| crystal | symmetry | method | average volume per atom [Å3/atom] | experimental value |
|---|---|---|---|---|
| Zr₅Nb₃N₈ | Im-3m, No. 229 | DFT-PBEsol | 11.3 | - |
| ScHf4N5 | I4/m | DFT-r2SCAN | 11.5 | - |
| ScReRu₂Si₄ | P-1, No. 2 | DFT-r2SCAN | 14.5 | - |
| Li₁₀Be₃O₈ | P2/c, No. 13 | DFT-r2SCAN | 8.4 | - |
| Cu₂VBr₅ | I4/m, No. 87 | DFT-r2SCAN | 24.0 | - |
| Li₂H₄TeO₆ | P1, No. 1 | r2SCAN+rVV10 | 8.2 | - |
| Ca₅Bi₃ | P6₃/mcm, No. 193 | r2SCAN+rVV10 | 32.0 | - |
| ordered Mg₀.₅Zn₀.₅BeTe₂ | I-4, No. 82 | r2SCAN+rVV10 | 26.3 | - |
| Sr₂Al₉ | R-3c, No. 167 | DFT-r2SCAN | 21.9 | - |
| La₄Ir₂Te | R-3m, No. 166 | r2SCAN+rVV10 | 31.3 | - |
| Sc6Al4B9 | P-3m1 | DFT-r2SCAN | 12.3 | - |
| trinickel diborate kotoite | - | DFT-HSE06 | 9.1 | volume = 9.07 Å³/atom (diffraction) |
| CdSb2O6 | P321 | r2SCAN+rVV10 | 12.3 | - |
| Y₄TiGe₃O₁₄ | R-3m, No. 166 | DFT-r2SCAN | 11.2 | - |
| BaZnS₂ | P3₁21, No. 152 | DFT-r2SCAN | 27.1 | - |
| WIr₂ | Cmcm, No. 63 | DFT-r2SCAN | 14.6 | - |
| CuPt₂Te₂ | R-3m, No. 166 | DFT-r2SCAN | 19.9 | - |
| Zn₅InTe₆ | P3m1, No. 156 | DFT-r2SCAN | 29.2 | - |
| LiAlO2 | Pna21 | DFT-r2SCAN | 10.1 | LiAlO2 (P41212): volume = 10.43 Å³/atom (345 K, diffraction) |
| Ra₂Ba₂O(O₂)₃ | Pmma, No. 51 | r2SCAN+rVV10 | 18.0 | - |
| Nb₆HgAl | P4/nmm, No. 129 | DFT-r2SCAN | 18.1 | - |
| Ac3Si6N11 | Pmmn | DFT-r2SCAN | 13.1 | - |
| Rb₆V₂O₇(O₂) | P2₁, No. 4 | DFT-r2SCAN | 19.1 | - |
| PdTa₄Te₄ | Pbam, No. 55 | rev-vdW-DF2 | 26.3 | - |